Simulation summary

Compound	Space group	System	observed	Theory	Remark	Result
OTi6Tl2	I4/mmm	-	-	r²SCAN	-	crystallographic density Dx 8.04 g/cm^3; E_compound − E_competing phases 19 meV atom⁻¹; energy of cohesion 4.59 eV atom⁻¹; density of states at the Fermi level 0.26 per eV per atom
Bi2In5Te	I4/mcm	(111) surface plane	-	r²SCAN+rVV10	-	vacuum work function 4.20 eV
GaO6Sc3	Ia-3	-	-	PBEsol	-	G-modulus 78 GPa; Young's modulus (Y) 204 GPa
Ca2Mg12Pt7	P-6	(12-31) surface plane	-	r²SCAN	-	surface formation energy 1.01 J/m^2
CuTe2Y	P2/m	-	CuTe2Y (low-temperature trigonal, P-3m1): band gap = 0.6 eV (ceramic)	HSE06	-	computed minimum direct band gap 1.29 eV; computed band gap including spin-orbit coupling 0.61 eV; crystallographic density Dx 5.98 g/cm^3; E_compound − E_competing phases 14 meV atom⁻¹
La3RuSr	Pm-3m	-	-	r²SCAN	-	formation energy -0.15 eV atom⁻¹
Ba17Cr12NaS36	C2	-	-	HSE06	the magnetic order is undecided	highest magnetic moment on any atom 2.88 μB; spontaneous magnetization 0.01 T; energy of the lowest non-ferromagnetic order relative to the ferromagnetic state -10 meV per magnetic atom
Sc5Te2	Cmcm	(110) surface	-	r²SCAN	-	surface formation energy 0.91 J/m^2
2H-NbS2	-	spin-restricted	-	r²SCAN	-	volume per atom 20.3 Å3/atom
Zn15Hf16WO48	P1	-	-	r²SCAN	-	net magnetization 0.03 μB per atom
CaRh	Pm-3m	-	-	r²SCAN, from the Fermi surface	-	mean intraband plasma frequency 6.31 eV
O6TaV2	P1	-	-	HSE06	-	computed bandgap energy 2.12 eV
MgNSc2	R-3m	(10-14) surface plane	-	r²SCAN	-	vacuum work function 3.26 eV
F32Hg7PbRb16	P4/mmm	(100) surface plane	-	r²SCAN	-	surface formation energy 0.19 J/m^2
Pd2SiZn	P21	-	-	r²SCAN	-	K0 159 GPa
Ta5Ti	P21/m	-	-	r²SCAN	-	formation energy 0.04 eV atom⁻¹
C2Nb2Ta	Immm	-	-	r²SCAN	-	surface formation energy of the most favourable termination of the easiest face at the C-rich extreme 2.24 J/m^2; work function of the most stable termination of the lowest-energy surface in the C-rich limit 4.04 eV
Cl3La3O7Si2	P21	-	-	r²SCAN	-	net magnetization 0.00 μB per atom
Na2PdSe2	Cmc21	(001) surface	-	r²SCAN+rVV10	-	surface formation energy 0.34 J/m^2
LaO4Sb	P21/c	-	-	HSE06	-	computed minimum direct band gap 4.07 eV; computed band gap including spin-orbit coupling 4.02 eV
AlFe2Pt3	P4/mmm	neutral aluminum vacancy (V_Al), Al-rich growth conditions	-	r²SCAN	-	defect formation enthalpy ΔHf 1.49 eV
Cr2MnSe4	C2/m	-	-	r²SCAN+rVV10	-	net magnetization 0.00 μB per atom
Ag2In2Se3Te	C2	(001) surface plane	-	HSE06, as a correction to r²SCAN+rVV10	from the mean of two faces 0.3 eV apart	IP (HSE06, most stable facet) 5.76 eV; depth of the HSE06 conduction band minimum below the vacuum level 4.75 eV
Ca18Ga17S27SbSe18	P3m1	anion: S	-	vdW-DF-cx	-	reaction energy for hydrolysis to H2S 0.08 eV per H₂O
NaLuTe2	R-3m	-	-	the study of doping limits (r²SCAN, against HSE06's band edges)	-	E_CBM − E_pin for n-type doping -0.45 eV; p-type Fermi level limit above Ev -0.22 eV; higher of the two doping limits, each measured into the gap from its band edge -0.22 eV
KLa2NbO6	C2/m	-	-	r²SCAN	-	volume per atom 15.8 Å3/atom
Nb3S2	I4/mmm	(001) surface plane	-	RPBE	-	ΔE_H (RPBE) 0.58 eV
OScSn	P4/nmm	(001) surface plane	-	PBEsol	-	surface formation energy 1.02 J/m^2
ReTe2	P-1	cobalt in an interstitial position (Co_i)	-	the study of a defect (r²SCAN+rVV10, against HSE06's band edges)	-	formation energy of the defect with the Fermi level at mid-gap, under growth conditions that favour it 1.69 eV; midgap interstitial formation energy E_form relative to the elemental phase 1.61 eV
hexagonal Laves phase Os2Zr	-	-	band gap = 0 eV (a metal, no gap)	r²SCAN	-	computed bandgap energy 0.00 eV
O8Ti3Zn2	P63mc	-	-	HSE06	-	computed bandgap energy 4.04 eV
Hf2La2O7 pyrochlore	-	-	-	r²SCAN	-	electronic dielectric permittivity εel (r2SCAN meta-GGA) 4.30